Simulation summary

r²SCAN run on CoCu4In3 (P3m1) finished: density of states within about 0.2 eV of the Fermi level = 0.440 states/eV per atom, spin polarisation near the Fermi level = -32.46 %, largest spin moment on one atom = 2.037 μB
HSE06 run on Mo₄NbN₄ (I4/m) finished: density of states within about 0.2 eV of the Fermi level = 0.210 states/eV per atom
BLYP run on Sc₄Ag₂MgAl (R3̄m), +1.5% uniaxial strain parallel to [112̄0] finished: calculated band gap = 0.00 eV
r²SCAN run on ordered IrAl₀.₅In₀.₅ (P3̄m1) (remark: doubtful) finished: lattice constant c = 10.95 Å
r²SCAN+rVV10 run on bismuth telluride (Bi₂Te₃) (C2) finished: volume = 36.0 Å³/atom; vs observed: Bi2Te3 (R-3m): volume = 33.95 Å³/atom (diffraction)
AM05+U run on MnAs₂O₆ (P3̄1m), parallel spin alignment finished: largest spin moment on one atom = 4.669 μB
MACE-MPA-0 (machine-learned potential) run on NiCo₆Al (P4/mmm) finished: shear modulus (Hill average) = 86.31 GPa, Young's modulus (Hill average) = 224.4 GPa, elastic constant C11 = 259.0 GPa, elastic constant C12 = 149.1 GPa, elastic constant C13 = 157.6 GPa, elastic constant C33 = 239.2 GPa
PBEsol run on Zr₄PbCdC₂ (P6̄m2), with the lattice vectors of Zr₄GeCdC₂ finished: reflectance at 589 nm = 50.97 %, refractive index at 589 nm = 2.950, extinction coefficient at 589 nm = 2.909, refractive index at 193 nm = 1.947, extinction coefficient at 193 nm = 2.164
optPBE-vdW run on Zr₃Hf₂TiGe₂P (Ama2) finished: density of states within about 0.4 eV of the Fermi level = 0.472 states/eV per atom
PET-OMat-S (machine-learned potential) run on HfNi₂Al₅ (I4/mmm) finished: formation energy = -0.55 eV/atom
r²SCAN run on SnPTe3 (Pm), Pm order with 50% unlike pairs finished: density of states within about 0.4 eV of the Fermi level = 0.280 states/eV per atom, energy relative to the P21/m order = 3.903 meV/atom
PBEsol run on La₅Y₃Sb₈ (R3̄m), under biaxial strain of +2.25% in the (0001) plane, other dimensions fixed finished: energy relative to the unstrained cell = 12.52 meV/atom, mean in-plane stress, positive in tension = 2.755 GPa
PBEsol run on Cr7Pb (I4/mmm), on the lattice of Cr7Ga (remark: doubtful) finished: mean distance to the nearest neighbour = 2.427 Å, mean distance from the Pb site to its 14 nearest neighbours = 2.689 Å
r²SCAN run on Mg₄Sc₅Ni (P4/mmm), -1% uniaxial strain parallel to [001] finished: mean transverse strain = 0.355 %
PBEsol run on germanium dioxide (GeO₂) (Ama2) (remark: doubtful: two programs disagree under PBEsol) finished: extinction coefficient at 193 nm = 0.654
PBEsol run on PtCuGaCd (F-43m) finished: lowest optical phonon at the zone centre (negative if imaginary) = 91.36 cm⁻¹
rMS-RPBEl run on Hf₄NbMoN₆ (Amm2) finished: density of states within about 0.4 eV of the Fermi level = 0.309 states/eV per atom
HSE06 run on Mn3S2Te (P63mc), on the lattice of Mg3S2Te finished: calculated band gap = 1.10 eV
r²SCAN+rVV10 run on ordered MoOI₀.₅Cl₃.₅ (P1), (100) in-plane biaxial strain of -1.5% finished: volume = 23.6 Å³/atom
PET-OMat-S (machine-learned potential) run on TaRuCo₂ (I4/mmm) finished: shear modulus (Hill average) = 120.8 GPa, Young's modulus (Hill average) = 308.6 GPa, elastic constant C11 = 348.9 GPa, elastic constant C12 = 204.7 GPa, elastic constant C13 = 162.5 GPa, elastic constant C33 = 331.6 GPa
PBEsol run on CdPb₄S₅ (I4/mmm), -2% uniaxial strain parallel to [100] (remark: doubtful: the gap is so narrow that the bands may be inverted) finished: mean electron effective mass = 0.24 m_e
vdW-DF2 run on Ni5GeSi (P4/mmm), +2% biaxial strain in the (110) plane finished: density of states within about 0.2 eV of the Fermi level = 0.261 states/eV per atom
PBEsol run on Na₈Mo₂N₄SO₃ (P1), under an applied pressure of 5 GPa finished: volume = 14.6 Å³/atom
r²SCAN run on Zn2PbSe4 (I-42m) finished: bulk modulus = 35 GPa